Compound & Space group & System & Theory & Remark & Result & lab value \\
\hline
HfSnO4 & I41md, no. 109 & (110)-oriented surface, 7.2 Å thin film & HSE06@PBE & - & calculated E_g (direct) 4.002 eV & - \\
Na3AlGeSe & Ima2, no. 46 & - & HSE06@PBE & - & calculated E_g (direct) 1.235 eV & - \\
LiNO3 & R-3c & - & AM05 & doubtful: it includes the strain energy of another functional's geometry & formation enthalpy -1.01 eV atom⁻¹ & formation enthalpy -483.1 kJ/mol (298 K) \\
TiCo6Ge6 & P6/mmm & - & DFT-PBE & - & mean atomic volume 13.0 Å³/atom & - \\
TaVC2 & P4/mmm, no. 123 & (110)-oriented surface, 10.8 Å thin film & DFT-PBEsol & - & work function φ 3.95 eV & - \\
vacancy-ordered double perovskite cesium hexabromoplatinate(IV) & - & - & DFT-PBEsol & - & calculated largest energy gap near the Fermi level 1.253 eV; calculated energy gap between occupied and unoccupied states 1.253 eV & optical gap 1.88 eV (powder) \\
rutile tin(IV) oxide & P42/mnm, no. 136 & (110)-oriented surface, 13.5 Å thin film & DFT (LDA) & - & E_vac − E_CBM 7.06 eV & SnO2 (P42/mnm): electron affinity 4.9 eV \\
Ta2C & - & (10-10) film, about 11 Å thick & rev-vdW-DF2 & - & work function φ 3.91 eV & - \\
wurtzite GaN & P63mc & (10-10) surface, 8.4 Å film & HSE06@PBE & - & calculated E_g (direct) 2.707 eV & bulk GaN (wurtzite, P63mc): band gap 3.45 eV (298 K) \\
ordered Hf0.75Ti0.25Se2 & P2/m, no. 10 & neutral Se-site vacancy (site 2 of 4), 24 atoms per supercell & PBE+D3(BJ) & doubtful: the moment doesn't fit the electron count, so bands are partly filled on this k-mesh & net magnetic moment of the simulation cell (spin only) 1.416 μ_B; highest spin magnetic moment among all atomic sites 0.202 μ_B & - \\
orthorhombic perovskite potassium metaniobate & - & - & HSE06@PBE & - & calculated largest energy gap near the Fermi level 3.945 eV; calculated energy gap between occupied and unoccupied states 3.945 eV & - \\
CsNa2BO3 & - & (100) film, slab thickness of about 9 Å & PBE0@PBE & - & E_vac − E_CBM 1.67 eV & - \\